At the hybrid DFT (HSE06) level, CdO (space group P6₃mc) (external pressure of 8 GPa) shows a calculated smallest direct gap of 1.045 eV. Experimentally, CdO (Fm-3m) at ambient pressure has a smallest direct gap of 2.28 eV (100 K, thermoreflectance).
At the r²SCAN+D4 level, C2H12Ga2N2 (space group P21/c) (remark: doubtful) shows a hole mass (harmonic mean over directions) of 3.645 m_e.
At the hybrid DFT (HSE06) level, Sr₃Mg₃In₂Ga (space group P6̄2m) shows a formation energy of -0.33 eV per atom.
At the DFT (r2SCAN) level, Cs₃AuGe₄ (space group Pmmn) (-1.5% [010] uniaxial strain) shows a longest distance from Ge to its first shell of neighbours of 2.739 Å and a mean transverse strain of 0.317 %.
According to r²SCAN+rVV10, Ta₄Os₂NiPdSn₄ (space group I4̄) (remark: doubtful) has a hole mass (harmonic mean over directions) of 0.458 m_e.
At the SevenNet-0 (machine-learned potential) level, Ir7Ni3 (space group C2/m) (+0.75% biaxial strain in the (001) plane) shows a volume of 13.6 Å³ per atom.
According to PBEsol+SOC, NaReF₆ (space group Fm3̄m) has a largest spin moment on one atom of 1.439 μB and a largest orbital moment on one atom, in size of 0.694 μB.
According to r²SCAN+D3(BJ), AgGaP₂Se₆ (space group P3̄1c) has a calculated smallest direct gap of 0.896 eV. Measurements on AgGaP2Se6 (α, orthorhombic, Pbca) find a band gap of 2.6 eV.
At the AM05 level, LaBi₂O₄Cl (space group P4/mmm) (+1% (001) biaxial strain) shows an onset of strong absorption (10 per μm) of 3.403 eV, a reflectance at 589 nm of 20.79 %, a refractive index at 589 nm of 2.674, an extinction coefficient at 589 nm of 0.064, a refractive index at 193 nm of 1.829 and an extinction coefficient at 193 nm of 1.980.
According to OFR2, TiVGe (space group I4/mmm) has a density of states within about 0.2 eV of the Fermi level of 0.553 states/eV per atom.
At the DFT (PBEsol) level, Rh₃Cu₅ (space group I4̄m2) shows a density of states within about 0.2 eV of the Fermi level of 1.042 states/eV per atom.
According to PET-OMat-S (machine-learned potential), NiGe₂SeTe₂ (space group I4/mmm) (remark: not the ground state; without LO-TO splitting) has a highest zone-center phonon frequency of 199 cm⁻¹.